- Ga1 Mg1 (11-20) (P-6m2, No. 187), d_slab = 9.5 Å: r2SCAN mean nearest-neighbour distance 2.775 Å, geometric slab thickness excluding atomic radii 7.715 Å, shortest nearest-neighbor distance 2.739 Å
- Ba3 Ga1 In2 Mg3 (P-62m, No. 189): HSE06 density of states within about 0.4 eV of the Fermi energy 0.763 states/eV per atom
- Al3 Hf3 Ni1 Pt2 (P31m, No. 157), neutral antisite Pt on the Hf sublattice, 27-atom simulation cell, with respect to the elemental phases: MACE-MPA-0 (machine-learned potential) E_f 0.71 eV
- Mo1 Ta1 (I4/mmm, No. 139), Zr replacing Ta (8-fold site), substitution level 1/16: r²SCAN+SOC density of states within about 0.4 eV of the Fermi energy 0.685 states/eV per atom
- Ca2 Pd6 Sb1 (0 0 1) (C2/m, No. 12), d_slab = 12.1 Å: PBEsol E_surf 1.18 J/m2
- Co3 Ta1 (0001) (P63/mmc, No. 194), d_slab = 10.3 Å: r2SCAN vacuum work function 4.92 eV
- Ag4 Al1 Ti1 (Cmmm, No. 65): r2SCAN density of states within about 0.4 eV of the Fermi energy 0.432 states/eV per atom
- molybdic oxide (P4/nmm, No. 129): WC cell volume per atom 14.0 Å³/atom [lab value: MoO3 (Pnma): volume = 12.69 Å³/atom (diffraction)]
- LiPtSn (F-43m): r2SCAN cell volume per atom 19.5 Å³/atom
- lithium ytterbium sulfide (R-3m, No. 166), Te replacing S, substitution level 1/14: PBEsol substitution energy E_sub 1.15 eV
- C4 Hf2 Nb1 Ti1 (P2/m, No. 10), neutral H interstitial defect, 32-atom simulation cell, with respect to the elemental phases: TM (remark: doubtful: it includes the strain energy of another functional's geometry) E_f 1.13 eV
- Au1 Ca1 Cu1 La1 (F-43m, No. 216), neutral antisite Au on the La sublattice, 32 atoms/cell: HSE06 density of states within about 0.4 eV of the Fermi energy 0.557 states/eV per atom
- CuGeO3, sheet: HSE12 VBM depth below vacuum 8.66 eV
- Ge1 Pd1 Zr1 (0 0 1) (Pnma, No. 62), d_slab = 11.5 Å: r2SCAN E_surf 2.24 J/m2
- gallium vanadate (Cmcm, No. 63): PBEsol (remark: without LO-TO splitting) highest optical phonon frequency at Γ 947 cm^-1
- As2 Ga4 N1 P1 (1 0 0) (I-42m, No. 121), d_slab = 13.3 Å: r²SCAN+D3(BJ) VBM depth below vacuum 4.75 eV
- Fe1 O3 Rb3 (C2/m, No. 12), F replacing O (5-fold site), substitution level 1/12: PBEsol total magnetization of the cell 1 μ_B, maximum spin magnetic moment on a single atom 3.397 μ_B
- Ag2 Bi1 Na4 Sb1 (Amm2, No. 38), neutral Ag vacancy, 32-atom simulation cell, with respect to the elemental phases: r²SCAN+rVV10+SOC (remark: doubtful: it includes the strain energy of another functional's geometry) E_f 0.74 eV
- Cr1 Rb1 Se2 (P-3m1, No. 164): rSCAN (remark: doubtful: it includes the strain energy of another functional's geometry) formation enthalpy -1.05 eV/atom
- Se1 Ta1 Te1 (P3m1, No. 156), nanosheet, number of layers: 2: r²SCAN+D3(BJ) mean nearest-neighbour distance 2.660 Å, z_max − z_min of the atomic positions 10.06 Å, average layer-to-layer distance 6.633 Å
- Ag2 Mg1 Mn1 O4 (P2/m, No. 10), neutral antisite Ag on the Mn sublattice, 32 atoms/cell: HSE06 calculated largest energy gap near the Fermi level 0.496 eV, calculated energy of the lowest unoccupied state relative to the highest occupied state 0.419 eV, total magnetization of the cell 10 μ_B, maximum spin magnetic moment on a single atom 3.014 μ_B
- B1 plutonium monotelluride: r2SCAN density of states within about 0.4 eV of the Fermi energy 1.294 states/eV per atom, spin polarization P close to the Fermi level 84.93 %, maximum spin magnetic moment on a single atom 5.409 μ_B
- diyttrium carbide (11-20) (P-3m1, No. 164), d_slab = 7.1 Å: MACE-MPA-0 (machine-learned potential) E_surf 1.05 J/m2
- ordered In0.75Ga0.25As (11-20) (P3m1, No. 156), d_slab = 4.2 Å: HSE06 VBM depth below vacuum 5.82 eV
- Cu1 Zn6 Zr2 (0001) (P-3m1, No. 164), d_slab = 11.0 Å: HSEsol+SOC (remark: doubtful: it includes the strain energy of another functional's geometry) E_surf 1.39 J/m2
- Sr6AgIn (C2/m), neutral Ag vacancy, 32-atom cell, from the pure elements: vdW-DF3-opt1 (remark: doubtful: it includes the strain energy of another functional's geometry) E_f 0.70 eV
- Ag1 O1 Se1 Y1 (11-20) (R-3m, No. 166), d_slab = 5.9 Å: HSE06 (remark: doubtful: the cells may differ in a second way, such as a distortion that only some of them made, so their differences needn't come from the stated change) calculated band-gap energy 2.30 eV
- As3 Ga8 P2 Sb3 (Pm, No. 6), neutral antisite Ga on the P sublattice (site 1 of 2), 32-atom simulation cell, with respect to the elemental phases: HSE06 (remark: doubtful: it includes the strain energy of another functional's geometry) E_f 2.04 eV
- ordered AgCl0.5Br0.5 (I-42d, No. 122): GFN1-xTB (tight binding) elastic stiffness constant C44 7.72 GPa, Hill-averaged Poisson ratio 0.434
- Al1 Pt2 Y1 (P63/mmc, No. 194): MACE-MPA-0 (machine-learned potential) cell volume per atom 19.1 Å³/atom
- Cu2 O3 Sr1 (Pmmn, No. 59), H replacing O (6-fold site), substitution level 1/24: r2SCAN substitution energy E_sub 2.84 eV
- Ba1 Ge1 P2 (1 1 0) (I-42d, No. 122), d_slab = 10.2 Å: HSE06 E_surf 0.46 J/m2